First-principles data

Nb3Si0.5B1.5 (No. 127), randomly substituted solid solution / r2SCAN meta-GGA / formation energy -0.7 eV per atom
tetragonal NdCoGe3 (101) (No. 107), outermost layer Ge, subsurface Ge and Co / r2SCAN meta-GGA / vacuum work function 4.8 eV
orthorhombic MgTe2O5 (001) (No. 60), outermost layer Te, subsurface O, from the bulk band edges / HSE06 hybrid DFT / ionization energy 5.1 eV
monoclinic AlVO4 (No. 12), self-trapped electron polaron / r2SCAN meta-GGA / polaron stabilization energy 0.48 eV / trap level below the conduction band edge 1.21 eV / lattice deformation energy 0.73 eV / hopping energy barrier E_hop 0.20 eV
C6H8CdCl2N2 (P21/m), neutral C vacancy, site 4f at 0.21 0.16 0.52, C-rich / r2SCAN+rVV10 / change in total magnetic moment 0.0 μB
Sn(SO3)2 (P21/c), Al on Sn's site / HSE06 hybrid DFT (remark: further charges may be stable) / acceptor level (0/1−) above E_v 1.09 eV / acceptor level (0/1−) below E_c 3.29 eV
monoclinic Ba2P2S6 (No. 14), substitutional Br on the S site (BrS), on the 4e position, fractional coordinates 0.31, 0.53, 0.25 / r2SCAN+rVV10 with HSE06 band edges / emission FWHM at 300 K for electron capture in charge state +1 0.59 eV
monoclinic BaPd(PO4)2 (No. 12), substitutional N on the O site (NO), Wyckoff 8j, x = 0.01, y = 0.26, z = 0.31, at equilibrium with the decomposition phases / r2SCAN with HSE06 band edges / formation energy (charge +1, Fermi level at VBM) 4.61 eV / formation energy (charge 0, Fermi level at VBM) 5.01 eV / formation energy (charge -1, Fermi level at VBM) 7.45 eV
Ba5Nb1.5Ta2.5O15 (P-3m1), random alloy / r2SCAN meta-GGA / formation energy -3.3 eV per atom
AlB2-type YB2 (0001) (No. 191), outermost layer half a layer of Y, subsurface 2 B / r2SCAN meta-GGA / vacuum work function 3.1 eV
hexagonal CaCuAs (No. 194) / r2SCAN with HSE06 band edges / p-type pinning energy E_pin(p) − E_VBM -2.40 eV / n-type doping limit below the CBM 0.51 eV
monoclinic In2Se5 (40-1) (No. 12), outermost layer Se, subsurface Se and In, from the bulk band edges / HSE06 hybrid DFT / ionization energy 6.1 eV
SnSTe (37.5% Te) (No. 62), randomly substituted solid solution / HSE06 hybrid DFT / band gap from the valence band maximum to the conduction band edge near k = (0, 0, 0.09) 1.22 eV / band gap from the valence band maximum to the conduction band edge near k = (0, 0.49, 0.12) 1.37 eV / band gap from the valence band maximum to the conduction band edge near k = (0, 0.3, 0.24) 1.42 eV / band gap from the valence band maximum to the conduction band edge near k = (0, 0.36, 0.13) 1.61 eV
monoclinic perovskite LaVO3, neutral O-site vacancy (v_O), 4e site (0.18, 0.22, 0.46), under O-rich conditions / r2SCAN+U / E_form 6.2 eV
tetragonal Cd5TeS4 (No. 119), substitutional N on the S site (NS), 4f (0, 0.5, 0.64), growth limit minimizing the defect's ΔH_f / r2SCAN+rVV10 with HSE06 band edges / formation energy (charge +1, Fermi level at VBM) 3.92 eV / formation energy (charge 0, Fermi level at VBM) 3.31 eV / formation energy (charge -1, Fermi level at VBM) 3.40 eV
diamond cubic Si (Fd-3m), In on Si's site / HSE06 hybrid DFT (remark: shallow levels aren't counted) / highest charge state in which the defect is stable 0 e / lowest stable charge state -1 e
tetragonal DyNbO4 (No. 88), interstitial H (H_i) / DD-RSH-CAM (remark: 4f levels left out) / donor level (1+/0) above E_v 4.79 eV / donor level (1+/0) below E_c 1.83 eV / acceptor level (0/1−) above E_v 5.12 eV / acceptor level (0/1−) below E_c 1.50 eV
monoclinic MgZn3S4 (No. 6), neutral Mg-site vacancy (VMg), Mg-rich / r2SCAN meta-GGA / E_form 6.0 eV
hexagonal BN, substitutional K on the B site (KB) / HSE06 hybrid DFT (remark: further charges may be stable) / zero-phonon line (ZPL) for electron capture at q = 0 3.27 eV / E_rel (e⁻ capture at q = 0) 1.05 eV / mean phonon energy E_ph for capture of an electron by the 0 charge state 80 meV / classical barrier for nonradiative electron capture in the 0 charge state 1.18 eV / vertical emission energy for radiative electron capture by the 0 state 2.22 eV / emission FWHM at 300 K for electron capture in charge state 0 0.71 eV
monoclinic Ti2Te3S (No. 6) / r2SCAN+rVV10 / formation energy -1.0 eV per atom
orthorhombic MgZnSe2 (No. 31), substitutional Al on the Mg site (AlMg) / HSE06 hybrid DFT / donor level (1+/0) above E_v 2.94 eV / donor level (1+/0) below E_c 0.04 eV
cubic AgInCr4Se8 (110) (No. 216), outermost layer Cr, subsurface 2 Se / r2SCAN meta-GGA / E_surf 0.8 J m⁻²
Al2SiO5 (Pnnm), Al and Si on each other's sites, charge: 0 / r2SCAN meta-GGA / E_f (close antisite pair) 1.09 eV
tetragonal WO3 (No. 113), O-site vacancy (VO), on the 4e position, fractional coordinates 0.24, 0.74, 0.51 / r2SCAN with HSE06 band edges (remark: further charges may be stable; The perfect crystal gains by a distortion that a defect or a carrier set off in another calculation, so it is probably unstable at 0 K, and these numbers are for the undistorted form) / double donor level (2+/1+) below E_c 0.04 eV / donor level (1+/0) below E_c 0.01 eV
luberoite (Pt5Se4) / r2SCAN meta-GGA / volume per atom 19 Å³/atom; vs measured: volume 18.35 Å³/atom (diffraction)
tetragonal In2S3 (No. 141) / r2SCAN meta-GGA / formation energy -0.8 eV per atom; vs measured: formation enthalpy -360 kJ/mol (298 K, thermochemical tables)
MnSiN2 (Pna21), neutral N vacancy, site 4a at 0.05 0.59 0.34, N-rich / r2SCAN meta-GGA / E_form 4.4 eV
orthorhombic Sr2BN2F (No. 62), B-site vacancy (VB), in the growth regime where the defect forms most readily / r2SCAN with HSE06 band edges / formation energy (E_F = E_g/2) 1.10 eV
trigonal Ti2SnO6 (No. 162), native Sn interstitial (Sn_i) / r2SCAN with HSE06 band edges (remark: further charges may be stable) / donor level (1+/0) above E_v 3.47 eV / donor level (1+/0) below E_c 0.01 eV
O3-NaRhO2, substitutional Ca on the Na site (CaNa) / HSE06 hybrid DFT (remark: further charges may be stable) / donor level (1+/0) above E_v 2.52 eV / donor level (1+/0) below E_c 0.69 eV
orthorhombic BaGa2Se4 (No. 66), substitutional La on the Ba site (LaBa), in the growth regime where the defect forms most readily / r2SCAN+rVV10 with HSE06 band edges (remark: further charges may be stable) / formation energy (E_F = E_g/2) -0.04 eV
monoclinic AgAuTeSe3 (No. 11), substitutional N on the Se site (NSe), on the 2e position, fractional coordinates 0.4, 0.25, 0.35 / r2SCAN+rVV10 with HSE06 band edges / unpaired-electron count n_unp at a net charge of 0 1 / unpaired-electron count n_unp at a net charge of -1 0.00